Simulation summary

When Ce₃Cu₄Sn₄ (Immm) is calculated with r²SCAN, the nearest neighbours (Cu–Cu) is 2.53 Å, the nearest neighbours (Cu–Sn) is 2.65 Å and the nearest neighbours (Ce–Sn) is 3.12 Å.
We ran r²SCAN+rVV10 on C7H10BrNO4S (P-1) and found that its electron density of states mass is 3.5 m_e, its effective density of conduction states at 300 K is 1.6e+20 per cm³, its distance to the next conduction band is 0.06 eV, its hole mass is 5.7 m_e, its hole density of states mass is 5.0 m_e and its effective density of valence states at 300 K is 2.8e+20 per cm³.
When IrGa₂Sn (Cmcm) is calculated with r²SCAN, the elastic constant (C11) is 155 GPa, the elastic constant (C12) is 111 GPa, the elastic constant (C13) is 96.5 GPa, the elastic constant (C22) is 288 GPa, the elastic constant (C23) is 73.1 GPa and the elastic constant (C33) is 164 GPa.
When Li₂TlAlSe₄ (I4̄) is calculated with r²SCAN+rVV10, the bulk over shear modulus is 2.37, the longitudinal sound speed is 3.51 km/s, the transverse sound speed is 1.82 km/s, the mean sound speed is 2.04 km/s, the Debye temperature is 208 K and the minimum lattice thermal conductivity is 0.47 W/(m K).
We ran r²SCAN on MgNb2Ir3Sb3 (Cc) and found that its mean Bader charge (Mg) is 1.64 e, its mean Bader charge (Nb) is 1.43 e, its mean Bader charge (Ir) is -1.60 e and its mean Bader charge (Sb) is 0.10 e.
We ran r²SCAN on BaMgInGa₂ (I4̄m2) and found that its mean interband ε2 from 800 to 2500 nm is 25.
We ran r²SCAN on Sc3PdO (Cmcm) and found that its reflectance (450 nm) is 34 %, its reflectance (550 nm) is 49 %, its reflectance (633 nm) is 59 % and its reflectance (650 nm) is 58 %.
We ran r²SCAN on La₂ScIr₄Ga₃ (P4̄m2) and found that its plasma frequency is 3.14 eV, its rms Fermi velocity is 3.65 ×10⁵ m/s, its resistivity times mean free path is 19.3 ×10⁻¹⁶ Ω m², its lowest plasma frequency is 2.96 eV, its highest plasma frequency is 3.48 eV and its resistivity times mean free path along best axis is 17.0 ×10⁻¹⁶ Ω m².
When LaNiIrO₆ (P312) is calculated with r²SCAN+U, the quadrupole coupling size (Ni) is 25.9 MHz, the highest NQR line (Ni) is 13.0 MHz, the field gradient Vzz (O) is -7.11 ×10²¹ V/m², the field gradient's asymmetry (O) is 0.67, the quadrupole coupling size (O) is 4.40 MHz and the highest NQR line (O) is 1.23 MHz.
When NiIrCu₂ (P4mm) is calculated with r²SCAN, the states at the Fermi level is 0.52 per eV per atom.
We ran r²SCAN on TiVCu (P4/nmm) and found that its log moment slope with log volume is 7.13 and its hydrostatic bulk modulus is 122 GPa.
When LaFeAsO (P4/nmm) is calculated with r²SCAN, the net moment is 0.00 μB per atom.
We ran r²SCAN on Hf₂Co₂Sn (Cmmm) and found that its mean Bader charge (Hf) is 1.44 e, its mean Bader charge (Co) is -1.13 e and its mean Bader charge (Sn) is -0.63 e.
We ran r²SCAN on La₆ScMg₅ (Cmmm) and found that its wavelength (dip in reflectance) is 520 nm and its reflectance (dip in reflectance) is 54 %.
We ran r²SCAN on CaB₄Se₇ (Pmn2₁) and found that its field gradient Vzz (Ca) is -1.29 ×10²¹ V/m², its field gradient's asymmetry (Ca) is 0.66, its quadrupole coupling size (Ca) is 1.27 MHz and its highest NQR line (Ca) is 0.260 MHz.
We ran r²SCAN on Pd₂CuAl (P4/mmm) and found that its states at the Fermi level per eV per atom of its element (Pd 4d) is 0.089, its states at the Fermi level per eV per atom of its element (Cu 3d) is 0.062 and its states at the Fermi level per eV per atom of its element (Al 3p) is 0.21.
We ran r²SCAN on Mg2Pt3Ge2 (R3m) and found that its mean Bader basin volume (Mg) is 5.4 Å³, its mean Bader basin volume (Pt) is 23.7 Å³ and its mean Bader basin volume (Ge) is 17.2 Å³.
We ran r²SCAN+rVV10 on TiBi₄ (P4/mcc) and found that its colour CIELAB (L*) is 81, its colour CIELAB (a*) is 1, its colour CIELAB (b*) is 0.00 and its colour CIELAB (C*) is 1.
In experiments on CdTeO3 (Pnma), the volume is 14.95 Å³/atom (293 K, diffraction). When cadmium tellurite (P2₁/c) is calculated with r²SCAN, the volume is 15.2 Å³ per atom.
When RbHgTe (Imm2) is calculated with HSE06, the computed band gap is 0.00 eV.
We ran r²SCAN on SrPdGa₃ (Cmcm) and found that its electrons per atom (filled shells, Pd 4d) is 9.3, its band centre from the Fermi level (filled shells, Pd 4d) is -3.33 eV, its electrons per atom (filled shells, Ga 4s) is 1.2, its band centre from the Fermi level (filled shells, Ga 4s) is -6.19 eV, its electrons per atom (filled shells, Ga 4p) is 2.3 and its band centre from the Fermi level (filled shells, Ga 4p) is -2.92 eV.
We ran r²SCAN+rVV10 on AcAgSeS (R3̄m) and found that its field gradient Vzz (Ag) is -2.21 ×10²¹ V/m², its field gradient's asymmetry (Ag) is 0.00, its field gradient Vzz (Ac) is 14.6 ×10²¹ V/m², its field gradient's asymmetry (Ac) is 0.00, its field gradient Vzz (Se) is -3.61 ×10²¹ V/m² and its field gradient's asymmetry (Se) is 0.00.
We ran r²SCAN on La₂Pt₄GaGe₃ (P4̄m2) and found that its reflectance (450 nm) is 44 %, its reflectance (550 nm) is 41 %, its reflectance (633 nm) is 52 % and its reflectance (650 nm) is 53 %.
We ran r²SCAN+rVV10 on ZnInAlTe₄ (I4̄) and found that its shear modulus is 19.3 GPa, its Young's modulus is 48.6 GPa, its Poisson ratio is 0.26, its density is 5.31 g/cm³, its hydrostatic bulk modulus is 33.7 GPa and its universal anisotropy index is 0.90.